First-principles data

tetragonal La₂OS₂ (No. 129) was studied in HSEsol, where its calculated band gap equals 0.70 eV. Within HSE06 hybrid DFT, tetragonal TiAuZn (No. 99) is found to have a calculated band gap of 0.00 eV. orthorhombic Ge₅Si₂C (No. 35) was studied in DFT (PBEsol), where its lowest optical phonon at the zone centre (negative if imaginary) equals 81.78 cm⁻¹. Within r2SCAN meta-GGA, orthorhombic Ti₃Co (No. 71) (under +1.5% shear between [100] and [001]) is found to have a mean distance to the nearest neighbour of 2.541 Å, a shortest distance from Ti to its first shell of neighbours of 2.499 Å and a longest distance from Ti to its first shell of neighbours of 3.251 Å. Within DFT (PBEsol), tetragonal Ca₄ScGa₅O₁₃ (No. 82) (remark: doubtful: the cells may differ in a second way, such as a distortion that only some of them made, so their differences needn't come from the stated change) is found to have a mean electronic relative permittivity of 3.238. Within DFT (PBEsol), monoclinic Cs₂SnCd₂Te₄ (No. 12) is found to have an energy of formation of -0.65 eV/atom. Within HSE06 hybrid DFT, MgGa2Se4 (P-42m) is found to have a calculated band gap of 2.26 eV. When MgGa2Se4 (defect chalcopyrite-like, tetragonal, I-4) is measured, the band gap is 2.96 eV (powder, 300 K, UV-Vis-NIR diffuse reflectance). Within HISS, tetragonal ordered Y₃CuAl₀.₅In₁.₅ (No. 107) is found to have a calculated band gap of 0.00 eV. trigonal ordered MoSSe₀.₅Te₀.₅ (No. 156) was studied in r2SCAN+rVV10, where its lowest optical phonon at the zone centre (negative if imaginary) equals 24.39 cm⁻¹. trigonal ordered Cs₀.₅K₀.₅NaTe (No. 164) was studied in r2SCAN-L, where its mean electron mass equals 0.25 m_e. tetragonal KBaSeI (No. 123) was studied in r2SCAN meta-GGA (remark: without LO-TO splitting), where its top optical phonon equals 152 cm-1. tetragonal ZrAu (No. 123) was studied in r2SCAN meta-GGA, where its density of states within about 0.2 eV of the Fermi level equals 1.063 states/eV per atom, its mean Fermi velocity equals 5.258 10⁵ m/s, its Drude plasma energy (mean over directions) equals 6.970 eV, its Drude plasma energy (in the basal plane) equals 7.276 eV, its Drude plasma energy (along c) equals 6.314 eV and its resistivity times mean free path, ρλ (mean over directions) equals 6.274 10⁻¹⁶ Ω m². rhombohedral ZnGaSbTe (No. 160) was studied in DFT (PBEsol), where its elastic constant C13 equals 26.20 GPa, its elastic constant C33 equals 99.42 GPa, its elastic constant C44 equals 24.11 GPa, its Poisson's ratio (Hill average) equals 0.268, its longitudinal speed of sound in a polycrystal equals 3.936 km/s and its transverse speed of sound in a polycrystal equals 2.217 km/s. monoclinic SnGe₂ (No. 12) was studied in r2SCAN meta-GGA, where its volume equals 26.7 Å³/atom. Within SG4, orthorhombic Pd₂Pt₃Ag₄ (No. 42) is found to have a volume of 15.5 Å³/atom. Within HSE06 hybrid DFT, Cu2GaZn3 (P-4m2) is found to have a volume of 16.1 Å³/atom. C3IN (P21/m) (at 3 GPa) was studied in DFT-LDA, where its calculated band gap equals 2.03 eV. Within DFT (PBEsol), Li2AlGaI8 (C2) (-0.75% uniaxial strain along [001]) is found to have a calculated band gap of 2.65 eV. monoclinic GaAl₂BSb₄ (No. 6) was studied in r2SCAN meta-GGA, where its energy of formation equals -0.02 eV/atom. Within GAM, rhombohedral ordered Cd₀.₅Hg₀.₅S (No. 160) is found to have a volume of 27.5 Å³/atom. Within DFT (PBEsol), tetragonal Na₂CdI₄ (No. 121) is found to have an elastic Debye temperature of 44.07 K. Within r2SCAN meta-GGA, orthorhombic Cs₂K₂H₃Br (No. 47) (remark: doubtful) is found to have a hole mass (harmonic mean over directions) of 2.097 m_e. trigonal Zr₄V₂C₃ (No. 157) was studied in DFT (PBEsol) (remark: doubtful: the cell is unstable against strain in DFT), where its elastic constant C11 equals 311.9 GPa, its elastic constant C12 equals 63.42 GPa, its elastic constant C13 equals 58.67 GPa, its elastic constant C33 equals 227.7 GPa and its elastic constant C44 equals -17.41 GPa. monoclinic MgSbSe₂I (No. 12) (ε_[100] = -1.6%, uniaxial) was studied in r2SCAN meta-GGA, where its lowest optical phonon at the zone centre (negative if imaginary) equals 36.66 cm⁻¹, its mean electronic relative permittivity equals 7.871 and its long-wavelength refractive index (mean over directions) equals 2.806. Within r2SCAN meta-GGA, Ag3NbS2TeSe (Cm) (+2% biaxial strain in the (001) plane, other dimensions held) is found to have an energy relative to the unstrained cell of 4.207 meV/atom and a mean in-plane stress, positive in tension of 1.091 GPa. ZrPd3Si2 (P6/mmm) was studied in r2SCAN meta-GGA, where its elastic constant C33 equals 301.2 GPa, its elastic constant C44 equals 59.91 GPa, its Poisson's ratio (Hill average) equals 0.372, its longitudinal speed of sound in a polycrystal equals 5.386 km/s, its transverse speed of sound in a polycrystal equals 2.434 km/s and its elastic Debye temperature equals 324.8 K. rhombohedral Ca₂Zn₃STe₄ (No. 160) was studied in PBEsol+D3, where its calculated band gap equals 1.37 eV. Within r2SCAN meta-GGA, orthorhombic ordered W₀.₂₅Mo₀.₇₅N (No. 25) is found to have a density of states within about 0.2 eV of the Fermi level of 0.531 states/eV per atom. Within DFT (PBEsol), Pb5C4Ge (I-4m2) is found to have a volume of 20.8 Å³/atom. trigonal HfZr₂SnC₄ (No. 156) was studied in PET-OMAD-S (machine-learned potential), where its volume equals 16.0 Å³/atom. Within PBEsol+D3(BJ), RbKH2Cl4 (I422) is found to have a volume of 22.5 Å³/atom. Within MS1, trigonal HfSi₅C₄Ge₂ (No. 156) is found to have a density of states within about 0.4 eV of the Fermi level of 0.204 states/eV per atom.